DFT results

[PET-OMat-S (machine-learned potential)] ordered In0.5Sc0.5N (space group R3m) (remark: without LO-TO splitting): ω_max(Γ) = 565 cm^-1
[r²SCAN] manganese zinc sulfide (Mn2ZnS3) (space group C2/m), C2/m order (remark: not the ground state; doubtful: it includes the strain energy of another functional's geometry): E − E(Immm ordering) = -15.57 meV per atom
[GGA-PBE] cubic ReO3: mean Fermi velocity ⟨v_F⟩ = 8.521 10⁵ m/s, Voigt–Reuss–Hill shear modulus = 127.8 GPa, isotropic Young's modulus in the Voigt–Reuss–Hill (VRH) scheme = 326.1 GPa, elastic constant C11 = 621.6 GPa, elastic constant C12 = 53.55 GPa, elastic constant C44 = 69.82 GPa; vs experiment: shear modulus 125.76 GPa (cubic, 293 K, Hill average from single-crystal elastic constants, resonance), C11 570 GPa (ReO3 type, single crystal, 303 K, free vibration resonance), C12 7 GPa (ReO3 type, single crystal, 303 K, free vibration resonance), C44 68 GPa (ReO3 type, single crystal, 303 K, free vibration resonance)
[RPBE] iron vanadium oxide (FeVO4) (space group Cmcm), +0.75% shear strain between [001] and [010] (remark: not the ground state; doubtful: the gap is so narrow that the bands may be crossed or inverted): calculated bandgap = 0.04 eV; vs experiment: unstrained FeVO4 (P-1): optical gap 2.1 eV
[GGA-PBE] H2ZrTeO6 (space group R-3), at 16 GPa (remark: doubtful): orientationally averaged effective hole mass (harmonic average) = 1.089 m0
[WC] Cd2AsCl (space group R3m), +2.4% biaxial strain in the (0001) plane (remark: without LO-TO splitting): ω_max(Γ) = 209 cm^-1
[GFN1-xTB (tight binding)] Pb4SSeTe2 (space group R3m), +3% biaxial strain in the (0001) plane: energy difference ΔE with respect to the unstrained lattice = 11.53 meV per atom, avg. in-plane stress (+ = tension) = 2.318 GPa
[GGA-PBEsol] Fe2SeTe (space group Pmmn), -2.4% uniaxial strain along [001]: longest center-to-vertex distance in the Se coordination polyhedron = 2.502 angstrom, average transverse strain = 0.598 %
[GGA-PBE] scandium indium aluminum nitride (Sc2InAlN4) (space group R-3m), +2% uniaxial strain along [0001]: calculated lowest direct band-gap energy E_dir = 1.991 eV
[GGA-PBEsol] ordered Ge1.5Sn1.5N4 (space group R3) (remark: doubtful): orientationally averaged effective hole mass (harmonic average) = 1.699 m0
[GW (G₀W₀@PBE)] ordered In0.5Al0.5P (space group P3m1): calculated lowest direct band-gap energy E_dir = 1.948 eV; vs experiment: In0.5Al0.5P (alloy, F-43m): smallest direct gap 2.69 eV (film, 5 K)
[r²SCAN] GeHfO4 (space group P-3m1), P3m1 order with 38% unlike pairs: formation energy per atom = -2.51 eV per atom
[SCAN] GaAlN2O8 (space group C2): calculated bandgap = 4.77 eV
[GGA-PBE] HfSi3O8 (space group Immm): formation energy per atom = -2.69 eV per atom
[r2SCAN+D3(BJ)] InGaSe2Te (space group R3m): atomic volume = 25.3 Å³ per atom
[GGA-PBE] palladium nickel germanide (PdNiGe) (space group P3m1), +1.6% biaxial strain in the (0001) plane, other dimensions held: average DOS within approximately ±0.2 eV of the Fermi level = 0.533 states/eV per atom, energy difference ΔE with respect to the unstrained lattice = 7.752 meV per atom, avg. in-plane stress (+ = tension) = 5.408 GPa
[GGA-PBE] TiSnS2Se2, sheet: average DOS within approximately ±0.2 eV of the Fermi level = 0.170 states/eV per atom
[rigid-ion Morse (force field)] Zn2SiO4 (space group I-42d): atomic volume = 11.3 Å³ per atom; vs experiment: Zn2SiO4 (R-3): volume 12.42 Å³/atom (diffraction)
[WC] MgTe (space group P63mc): atomic volume = 34.0 Å³ per atom
[r²SCAN] iron bromide (FeBr2), sheet: cell length a = 3.726 angstrom, nearest-neighbor distance averaged over all atoms = 2.613 angstrom, thickness excluding van der Waals radii = 2.968 angstrom
[r²SCAN] lead cadmium telluride (PbCdTe2) (space group R-3m), -1.2% uniaxial strain along [0001]: cell length a = 4.479 angstrom, cell length c = 21.58 angstrom, density ρ = 7.637 g/cm³, nearest-neighbor distance averaged over all atoms = 3.108 angstrom, shortest Te–X distance (X in the first shell) = 3.064 angstrom, longest center-to-vertex distance in the Te coordination polyhedron = 3.241 angstrom
[PET-OMat-S (machine-learned potential)] manganese silver telluride (Mn2AgTe4) (space group Fd-3m): Voigt–Reuss–Hill shear modulus = 12.28 GPa, isotropic Young's modulus in the Voigt–Reuss–Hill (VRH) scheme = 33.85 GPa, elastic constant C11 = 60.66 GPa, elastic constant C12 = 39.20 GPa, elastic constant C44 = 13.44 GPa, ν (Hill average) = 0.378
[HSE06@PBE] calcium zinc chloride (CaZnCl4), sheet, +3% biaxial strain in its plane: calculated lowest direct band-gap energy E_dir = 5.502 eV
[HSE] CdPbSSe (space group R3m): calculated bandgap = 1.01 eV
[HSE] 4H-SnS2 (space group P63mc), +1.6% biaxial strain in the (0001) plane, other dimensions held: calculated bandgap = 1.88 eV; vs experiment: unstrained SnS2 (4-layer polytype, P63mc): band gap 2.22 eV (optical absorption)
[PET-OMat-S (machine-learned potential)] SbTe4 (space group P4/mcc), -1.5% biaxial strain in the (001) plane: energy difference ΔE with respect to the unstrained lattice = 4.498 meV per atom, avg. in-plane stress (+ = tension) = -1.407 GPa
[PBE+D3(BJ)] Cd4S2SeTe (space group Cm), +3% uniaxial strain along [010]: calculated lowest direct band-gap energy E_dir = 0.599 eV
[HSE06@PBE] Mg4SSe3 (space group Pm): calculated bandgap = 3.73 eV
[WC] NbSi4C3Ge2 (space group P3m1), at 3 GPa: average DOS within approximately ±0.2 eV of the Fermi level = 0.373 states/eV per atom
[r²SCAN] ordered ZrSe1.5S1.5, sheet, +2% biaxial strain in its plane (remark: doubtful): electron affinity (EA) = 4.64 eV
[AM05] strontium hafnium zirconium oxide (Sr2HfZrO6) (space group Amm2): calculated lowest direct band-gap energy E_dir = 3.826 eV
[CHGNet 0.3.0 (machine-learned potential)] W-Mo compound WMo2 (space group Fmmm), +2% biaxial strain in the (100) plane: atomic volume = 16.2 Å³ per atom